Calculations on orthorhombic RuSb (space group Pnma, no. 62) with r²SCAN+rVV10 yield a bulk modulus of 165 GPa.

With r²SCAN, we obtain for hexagonal Ta₄CoC₂ (space group P6₃/mmc, no. 194) a bulk modulus of 242 GPa.

Calculations on tetragonal DyRh₂Si₂ (space group P4/nmm, no. 129) with r²SCAN yield a bulk modulus of 171 GPa.

Calculations on tetragonal FeGa₂Se₄ (space group P4̄2m, no. 111) with r²SCAN yield a bulk modulus of 47 GPa.

With r²SCAN, we obtain for monoclinic BaBiSb (space group P2₁/m, no. 11) a bulk modulus of 30 GPa.

Calculations on tetragonal Zn₃BeTe₄ (space group I4̄2m, no. 121) with r²SCAN yield a bulk modulus of 52 GPa.

With GGA-PBEsol, we obtain for orthorhombic TaNbCo (space group Fmmm, no. 69) a bulk modulus of 229 GPa.

Calculations on orthorhombic Pr₃Sb₂Te (space group Immm, no. 71) with r²SCAN+rVV10 yield a bulk modulus of 61 GPa.

Calculations on tetragonal FeAlSi (space group I4mm, no. 107) with r²SCAN yield a bulk modulus of 164 GPa.

With r²SCAN+U, we obtain for monoclinic Cu₅VO₆(AsO₄) (space group P2₁/c, no. 14) a bulk modulus of 57 GPa.

With r²SCAN+rVV10, we obtain for tetragonal Ag₂ZnSnS₄ (space group I4̄2m, no. 121) a bulk modulus of 65 GPa.

Calculations on rhombohedral NaCd₄P₃ (space group R3̄m, no. 166) with r²SCAN+rVV10 yield a bulk modulus of 49 GPa.

With r²SCAN+rVV10, we obtain for orthorhombic ZrSnO₄ (space group Cmmm, no. 65) a bulk modulus of 214 GPa.

Calculations on cubic spinel Zn2GeO4 (space group Fd-3m) with r²SCAN yield a bulk modulus of 195 GPa. Experimentally, Zn2GeO4 (R-3) has a bulk modulus of 117.8 GPa (powder, 295 K, synchrotron X-ray diffraction in a diamond anvil cell).

With r²SCAN+U, we obtain for triclinic FeB₂O₄ (space group P1̄, no. 2) a bulk modulus of 177 GPa.

Calculations on orthorhombic IOF₃ (space group P2₁2₁2₁, no. 19) with r²SCAN+D4 yield a bulk modulus of 14 GPa.

With r²SCAN, we obtain for rhombohedral KPrTe₂ (space group R3̄m, no. 166) a bulk modulus of 28 GPa.

Calculations on 1T-IrTe₂ with r²SCAN+D4 yield a bulk modulus of 61 GPa. When it is measured, the bulk modulus is 132 GPa.

Calculations on zinc-blende GeSi with r²SCAN+rVV10 yield a bulk modulus of 86 GPa.

With r²SCAN, we obtain for tetragonal Ti₅Si₄ (space group P4₁2₁2, no. 92) a bulk modulus of 151 GPa.

Calculations on tetragonal LiCuO (space group I4/mmm, no. 139) with r²SCAN yield a bulk modulus of 80 GPa.

With r²SCAN, we obtain for orthorhombic Ti₂Ge₃Si (space group Pmma, no. 51) a bulk modulus of 120 GPa.

Calculations on tetragonal Ga₂SiS (space group I4̄2d, no. 122) with r²SCAN yield a bulk modulus of 69 GPa.

Calculations on orthorhombic YNi₃Si₂ (space group Imma, no. 74) with r²SCAN yield a bulk modulus of 162 GPa.